Calculated properties

[LDA] ordered AlSb₀.₅P₀.₅ (P6̄m2): mean atomic volume = 24.2 Å³ per atom
[PBEsol] ordered Na₀.₅Li₀.₅NbO₃ (R3), (112̄0) biaxial strain, ε = +1.5%: mean atomic volume = 12.1 Å³ per atom
[PET-OMat-S (machine-learned potential)] Sc₂SeTe₂, nanosheet (remark: without LO-TO splitting): maximum zone-center phonon frequency (no LO-TO splitting) = 250 cm^-1
[revPBE] NiPt₂Ru (P4/mmm): density of states within about 0.2 eV of the Fermi energy = 1.519 states/eV per atom, mean Fermi velocity ⟨vF⟩ = 2.999 10⁵ m/s
[PBEsol] B₂Ba₃P₄ (P2₁2₁2₁): lowest zone-center optical phonon frequency (negative if imaginary) = 10.65 cm^-1
[LDA] I₄PdPt (Pc): lowest zone-center optical phonon frequency (negative if imaginary) = 40.93 cm^-1
[PBE] Br₃Cl₃K₂Te (R3m): formation enthalpy = -1.31 eV per atom
[PET-OMat-S (machine-learned potential)] NaSb (P2₁/c), -3% uniaxial strain parallel to [100]: mean atomic volume = 30.4 Å³ per atom [lab value: unstrained NaSb (P21/c): volume 29.80 Å³/atom (diffraction)]
[LDA] ordered In₀.₂Ga₀.₈N (R3m), (0001) biaxial strain, ε = +3% (remark: doubtful): total energy per atom referenced to zero strain = 24.71 meV atom⁻¹
[r2SCAN] ordered Sn₁.₅Si₁.₅N₄ (P6̄): mean atomic volume = 13.1 Å³ per atom
[PBE] Ba₂O₆SnTi (P4/mmm), +4.5% (001) biaxial strain, out-of-plane dimension fixed: average nearest-neighbor distance ⟨dNN⟩ = 2.253 Å, shortest Ti–neighbor distance in the first coordination shell = 2.063 Å
[rigid-ion Morse (force field)] O₄SiZr (P2₁/c), under 3 GPa pressure: enthalpy difference with respect to the P4̄m2 structure = -506.0 meV atom⁻¹
[PBE] Hf2VC3 (C2/m): a-axis length = 13.85 Å, lattice parameter b = 3.183 Å, length of lattice vector c = 6.363 Å, density = 10.80 g/cc, average nearest-neighbor distance ⟨dNN⟩ = 2.192 Å, lattice angle β of the conventional cell = 103.3 °
[PBE+D3(BJ)] MgO₂Sn (P2₁/m): formation enthalpy = -1.91 eV per atom
[PBE] SnGe4SiN8 (C2/m), -1.2% biaxial strain in the (010) plane: mh* (harmonic average over directions) = 0.803 m0, total energy per atom referenced to zero strain = 5.328 meV atom⁻¹, mean in-plane stress (negative in compression) = -6.258 GPa
[PBE] Zr9Mo4Co (P63/mmc): a-axis length = 8.802 Å, length of lattice vector c = 8.409 Å
[PBEsol] B1 BaS: mh* (harmonic average over directions) = 0.575 m0
[PBE] Ca₃OSi (Imma), (001) biaxial strain, ε = +2%: total energy per atom referenced to zero strain = 6.403 meV atom⁻¹, mean in-plane stress (negative in compression) = 2.451 GPa
[LDA] ordered Ge₀.₅Si₂.₅N₄ (Pm): theoretical band gap Eg = 3.97 eV
[PET-OMat-S (machine-learned potential)] CMo₃N₄Ta₂ (P3m1): formation enthalpy = -0.64 eV per atom
[PBEsol] Cd2SeSO6 (Pm), on the lattice of Pb2SeSO6: theoretical smallest direct gap = 2.385 eV
[PBE+U] Pb3Ta2O8 (C2) (remark: doubtful: it relaxed to a cell whose proportions differ from the given one's by over 8%): electron effective mass m* = 0.95 m0
[PET-MAD-S 1.6 (machine-learned potential)] anatase (O₂Ti), +2.4% uniaxial strain parallel to [001]: total energy per atom referenced to zero strain = 2.172 meV atom⁻¹, uniaxial stress (tension positive) = 2.578 GPa
[PBEsol+D3] ordered Ge₀.₅Si₁.₅C₃ (Cm), (001) biaxial strain, ε = +2%: density of states within about 0.2 eV of the Fermi energy = 0.154 states/eV per atom
[PBEsol] ordered CuInS₁.₅Se₀.₅ (C2), +1% uniaxial strain parallel to [010]: lowest zone-center optical phonon frequency (negative if imaginary) = 66.70 cm^-1
[WC] CoMnNi₂ (Pmmm) (remark: doubtful: it includes the strain energy of another functional's geometry): formation enthalpy = 0.00 eV per atom
[PBEsol] HT-CoLiO₂: a-axis length = 2.815 Å, length of lattice vector c = 13.80 Å, density = 5.149 g/cc, average nearest-neighbor distance ⟨dNN⟩ = 1.951 Å, shortest Co–neighbor distance in the first coordination shell = 1.908 Å, largest Co–ligand distance in the first coordination shell = 1.908 Å [lab value: a = 2.816, c = 14.053 Å (layered rhombohedral, hexagonal setting, powder XRD), density 5.05 g/cm³ (layered rhombohedral)]
[PBEsol] C₂HfTa (P4̄m2): formation enthalpy = -0.21 eV per atom
[MACE-MPA-0 (machine-learned potential)] CoNi3GeSi3 (Pm), -1.2% biaxial strain in the (001) plane: mean atomic volume = 12.2 Å³ per atom
[PBEsol] ordered Ga₀.₇₅Al₀.₂₅As₀.₅Sb₀.₅ (Cm): lowest zone-center optical phonon frequency (negative if imaginary) = 47.01 cm^-1
[RPBE] ordered Ba₀.₅Sr₀.₅ZrO₃ (Pmm2): electron effective mass m* = 0.62 m0
[PBEsol] β-Sn (I4₁/amd): lowest zone-center optical phonon frequency (negative if imaginary) = 44.70 cm^-1